DFT results

Li4Ti2PbSiO10 in #115 / GGA-PBEsol / formation energy per atom -2.39 eV atom⁻¹
Co5Pd2 intermetallic in #12 / LDA / magnetization M 1.28 μ_B/atom
ordered Sn0.5Si0.5O2 in #65, at the lattice parameters of GeSiO4 / r²SCAN+D3(BJ) / computed smallest direct gap 5.060 eV
tungsten sulfide (WS2), two-dimensional crystal / GFN1-xTB (tight binding) / computed smallest direct gap 2.159 eV
lanthanum bismuth aluminum oxide (LaBiAl2O6) in #44 / r²SCAN+rVV10 / hole effective mass (harmonic mean over directions) 1.394 m_0
InTe in R3m / PBE+D3(BJ) / bulk modulus 24 GPa; vs lab value: InTe (I4/mcm): bulk modulus 28.7 GPa (high-pressure diffraction)
cesium silver titanium sulfide (Cs2Ag2TiS4) in #132 / GGA-PBEsol / lattice parameter a 5.933 Å / c lattice constant 13.59 Å / density 4.564 g/cm³ / average nearest-neighbor distance ⟨dNN⟩ 2.616 Å; vs lab value: a = 6.024, c = 13.566 Å (153 K, X-ray diffraction)
HfSnS4, sheet / GGA-PBE / E_vac − E_CBM 6.24 eV
Li2ZrMoO4 in P-6m2, +3% biaxial strain in the (0001) plane, other dimensions held / GGA-PBEsol / average DOS within approximately ±0.2 eV of the Fermi level 0.630 states/eV per atom / E_strain 17.00 meV/atom
L10 PtZn / PET-OMat-S (machine-learned potential) / atomic volume 14.6 Å^3/atom; vs lab value: volume 14.40 Å³/atom (diffraction)
lead zirconium oxide (PbZrO3) in #87, at the lattice parameters of PbTiO3 / mBJ / computed band-gap energy 2.85 eV
AuAgGa4 intermetallic in #31, (010) biaxial strain, ε = +0.8% / GGA-PBEsol / average DOS within approximately ±0.4 eV of the Fermi level 0.325 states/eV per atom / E_strain 0.791 meV/atom / mean biaxial stress (tension positive) 0.993 GPa
ordered ZnSe0.5Te0.5 in #160 / GGA-PBEsol / density 5.568 g/cm³ / average nearest-neighbor distance ⟨dNN⟩ 2.490 Å / lattice parameter a 4.144 Å / c lattice constant 20.29 Å / minimum distance from Zn to any other atom 2.437 Å
Bi4PO4I in #12, (001) biaxial strain, ε = -0.75% / GGA-PBEsol / E_strain 1.098 meV/atom / mean biaxial stress (tension positive) -1.058 GPa
cementite (Fe3C) / r²SCAN / magnetization M 1.75 μ_B/atom; vs lab value: saturation moment per atom 1.2 μB (cementite, 291 K, average per Fe atom at 18 C)
Ag3In3Au2 intermetallic in #25, at 4 gigapascals / GGA-PBE / atomic volume 19.2 Å^3/atom
NiAg intermetallic in #166, (11-20) biaxial strain, ε = +3% / GGA-PBE / D(EF) 1.068 states/eV per atom / avg. Fermi velocity vF 3.188 10⁵ m/s / E_strain 16.88 meV/atom / mean biaxial stress (tension positive) 6.229 GPa
Fe4InAlB4 in Cmmm / PET-OMat-S (machine-learned potential) (remark: not the ground state) / lowest q = 0 optical phonon frequency ν_opt (minus sign if imaginary) 109.6 cm^-1
GeSi4 in R-3m, -1.5% biaxial strain in the (0001) plane / Tersoff (force field) / atomic volume 20.1 Å^3/atom
BaFe2PAs in #107 / GGA-PBE (remark: doubtful: it includes the strain energy of another functional's geometry) / formation energy per atom -0.64 eV atom⁻¹
SnBiSbTe4 in #119 / PET-OMAD-S (machine-learned potential) / formation energy per atom -0.10 eV atom⁻¹
indium gallium yttrium nitride (In2GaYN4) in #6, +2% [001] uniaxial strain / GGA-PBEsol (remark: doubtful) / hole effective mass (harmonic mean over directions) 1.802 m_0
potassium iron oxide (K4Fe2O5) in #14 / PBE+U / max. atomic spin moment ms 4.110 μ_B
GaGeTaO6 in #102, at 7.5 gigapascals / GGA-PBE / lattice parameter a 4.570 Å / c lattice constant 8.945 Å / density 7.455 g/cm³ / average nearest-neighbor distance ⟨dNN⟩ 1.915 Å / mean Ge-site bond distance (CN = 6) 1.902 Å